Formula, Space group, System, Method, Result, experiment
K₂YInO₄, "P2/m, #10", -, SevenNet-0 (machine-learned potential), softest optical mode frequency at q = 0 (negative if unstable) 98.28 cm^-1, -
MoB, I41/amd, +0.8% biaxial strain in the (100) plane, MACE-MPA-0 (machine-learned potential), softest optical mode frequency at q = 0 (negative if unstable) 139.2 cm^-1, -
lutetium sulfide (Lu₂S₃), "R-3, #148", -, PBEsol, computed E_gap 2.04 eV, "Lu2S3 (R-3c): band gap = 3.44 eV (295 K, optical absorption edge)"
BaAs₂B₂O₇, "R32, #155", -, PBEsol, c13 55.45 GPa; c33 103.4 GPa; c44 25.04 GPa; Hill-averaged Poisson ratio 0.305; longitudinal wave velocity of the polycrystalline aggregate 5.673 km/s; polycrystalline transverse sound velocity 3.003 km/s, -